NiCu3Ga2 [P-3m1] by GGA-PBEsol => average volume per atom 12.4 Å³ per atom
Ga₂AlN₂P [P3m1], -2% isotropic strain within the (11-20) plane by r²SCAN (remark: doubtful) => electron-phonon coupling strength λ 0.108, electronic mean free path ℓ at 300 K 45.04 nm
ordered Hg₀.₂Zn₀.₈Te [I-4m2], external pressure of 2 GPa by HSE => calculated band gap 1.71 eV
CsLiSnBr₄Cl₂ [C2] by rev-vdW-DF2 => average volume per atom 35.8 Å³ per atom
Cs₂TaSCl₅ [I4mm] by GGA-PBEsol => static dielectric constant 6.8
hafnon (HfSiO₄), +1% isotropic strain within the (100) plane by WC => average volume per atom 10.9 Å³ per atom; vs lab value: unstrained HfSiO4 (I41/amd): volume 10.73 Å³/atom (diffraction)
Ba₂ZrTiN₄ [P4mm] by GGA-PBEsol => calculated band gap 0.71 eV
NiAs-type TiSe [P63/mmc], -1% biaxial strain in the (11-20) plane by r²SCAN => out-of-plane strain normal to (11-20) 1.089 %
WNb₂Si₂ [P4/mbm] by PET-MAD-S 1.6 (machine-learned potential) => shear modulus (VRH average) 107.7 GPa, VRH Young's modulus 272.8 GPa, c11 346.0 GPa, c12 131.0 GPa, c13 133.3 GPa, c33 275.8 GPa
In₆As₂PSb₃ [C2/m] by HSE => density of states within about 0.4 eV of the Fermi energy 0.397 states/eV per atom, formation energy referenced to the R-3m phases of In₂AsSb and In₂PSb 0.742 meV/atom
ordered ScAl₀.₅Ga₀.₅ [Fm-3m] by r²SCAN => volumetric mass density 4.098 g/cm^3, mean NN distance 2.907 Å, lattice parameter along the a axis 6.713 Å, average distance from the Ga site to its 8 nearest neighbors 2.907 Å
Lu3AlC2F4 [Cm] by GGA-PBEsol (remark: doubtful: two programs disagree under PBEsol) => average volume per atom 13.2 Å³ per atom
Ga₂BAs₃ [I-4m2], +1.5% isotropic strain within the (001) plane by r²SCAN => lattice parameter along the a axis 3.831 Å, length of lattice vector c 16.29 Å, volumetric mass density 5.212 g/cm^3, mean NN distance 2.316 Å, shortest B–neighbor distance in the first coordination shell 2.221 Å, maximum first-shell B–neighbour separation r_max 2.221 Å
ZrHf₃CN₃ [Amm2] by GGA-PBEsol (remark: without LO-TO splitting) => highest optical phonon frequency at Γ 636 cm⁻¹
Mg₂CdZnS₄ [I-42m] by TASK => direction-averaged hole mass mh (harmonic mean) 0.634 m0
Mg₆TiO₈ [Fm-3m] by SevenNet-0 (machine-learned potential) => average volume per atom 10.4 Å³ per atom